formula; space group; system; lab value; method; remark; result
NiSrBaAsO₆; F4̄3m, #216; -; -; DFT (PBE); doubtful; density of states within about 0.4 eV of the Fermi energy 0.405 states/eV per atom
NbTa₂C₃; P3̄m1, #164; neutral Nb vacancy (VNb), 24 atoms/cell; -; DFT (PBE); -; density of states within about 0.4 eV of the Fermi energy 0.284 states/eV per atom
Nb5Se4; I4/m; -; -; GFN1-xTB (tight binding); -; density of states within about 0.4 eV of the Fermi energy 1.501 states/eV per atom
HfZrCN; P3m1; -; -; DFT (PBEsol); -; density of states within about 0.4 eV of the Fermi energy 0.319 states/eV per atom
Si₂GeSn; P3m1, #156; substitutional Bi impurity at the Sn site (BiSn) (next to 3 Ge and 1 Si), 25% Bi doping; -; DFT (LDA); doubtful; density of states within about 0.4 eV of the Fermi energy 0.246 states/eV per atom
L10 NiFe; -; -; NiFe (alloy, Fm-3m): ordered moment = 2.6 μB (for Fe, neutron diffuse scattering); DFT (PBE); -; "density of states within about 0.4 eV of the Fermi energy 0.766 states/eV per atom; electron spin polarization in an energy window around E_F -43.51 %; largest local magnetic moment (spin contribution) 2.653 μB; Drude ħω_p (rms average over x, y and z) 6.350 eV; ab-plane unscreened plasma frequency 6.425 eV; free-carrier plasma energy in the c direction 6.197 eV"
WTaSe3Te; P3m1; Fe substituting for W, 1 in 4; -; rev-vdW-DF2; -; "density of states within about 0.4 eV of the Fermi energy 0.490 states/eV per atom; electron spin polarization in an energy window around E_F 17.31 %; net spin magnetization integrated over the cell 1.317 μB; largest local magnetic moment (spin contribution) 1.513 μB"
TiN; -; substitutional O impurity at the N site (ON), 1 out of 16; -; DFT (PBE); -; density of states within about 0.4 eV of the Fermi energy 0.398 states/eV per atom
β-AuTi₃; -; -; -; DFT (r2SCAN); -; density of states within about 0.4 eV of the Fermi energy 0.998 states/eV per atom
6R-TaS₂; R3m, #160; -; -; rVV10; -; density of states within about 0.4 eV of the Fermi energy 0.534 states/eV per atom
tetragonal LaC2; I4/mmm; N substituting for C, 1 in 16; -; r²SCAN+rVV10; -; density of states within about 0.4 eV of the Fermi energy 0.324 states/eV per atom
WTa₂ZrC₄; Cmmm, #65; substitutional Mo impurity at the W site (MoW), 1 out of 4; -; DFT (PBE); -; density of states within about 0.4 eV of the Fermi energy 0.317 states/eV per atom
TaCsTe₃; P6₃/mmc, #194; substitutional Tl impurity at the Cs site (TlCs), 1 out of 6; -; DFT (r2SCAN); doubtful: the cells may differ in a second way, such as a distortion that only some of them made, so their differences needn't come from the stated change; density of states within about 0.4 eV of the Fermi energy 0.338 states/eV per atom
IrCo2CuAl4; R-3m; Ag substituting for Cu, 1 in 4; -; DFT (r2SCAN); doubtful; density of states within about 0.4 eV of the Fermi energy 0.458 states/eV per atom
PtInAl; F-43m; neutral Al-on-Pt antisite, 24-atom cell; -; vdW-DF-cx; -; density of states within about 0.4 eV of the Fermi energy 0.368 states/eV per atom
VZn3; Pm-3m; Nb substituting for V, 1 in 8; -; DFT (PBEsol); -; density of states within about 0.4 eV of the Fermi energy 0.484 states/eV per atom
WSiC2; R3m; neutral C-on-W antisite, 28-atom cell; -; LAK; -; density of states within about 0.4 eV of the Fermi energy 0.341 states/eV per atom
SnMgAs₂; R3m, #160; substitutional In impurity at the Mg site (InMg), 25% In doping; -; LDA+SOC; -; density of states within about 0.4 eV of the Fermi energy 0.170 states/eV per atom
MoWTe₄; P2₁/m, #11; substitutional P impurity at the Te site (PTe) (site 4 of 4), 12.5% P doping; -; PBE+D3(BJ); -; density of states within about 0.4 eV of the Fermi energy 0.386 states/eV per atom
MnS₂; Pa3̄, #205; -; MnS2 (pyrite, Pa-3): ordered moment = 5 μB (for Mn); DFT (r2SCAN); -; "density of states within about 0.4 eV of the Fermi energy 0.314 states/eV per atom; electron spin polarization in an energy window around E_F -96.14 %; largest local magnetic moment (spin contribution) 1.178 μB"
Mo₂Ta₂SSe₇; P3m1, #156; substitutional As impurity at the Se site (AsSe) (site 4 of 7), 14.3% As doping; -; PBE+D3(BJ); doubtful; density of states within about 0.4 eV of the Fermi energy 0.551 states/eV per atom
TaTiGe₂Si₂; C2, #5; -; -; DFT (PBE); -; density of states within about 0.4 eV of the Fermi energy 0.307 states/eV per atom
CuLa₂O₄; Fmmm, #69; -; -; DFT (PBE); -; density of states within about 0.4 eV of the Fermi energy 0.173 states/eV per atom
Nb₃TaSe₈; P3m1, #156; -; -; optB88-vdW; doubtful; density of states within about 0.4 eV of the Fermi energy 0.704 states/eV per atom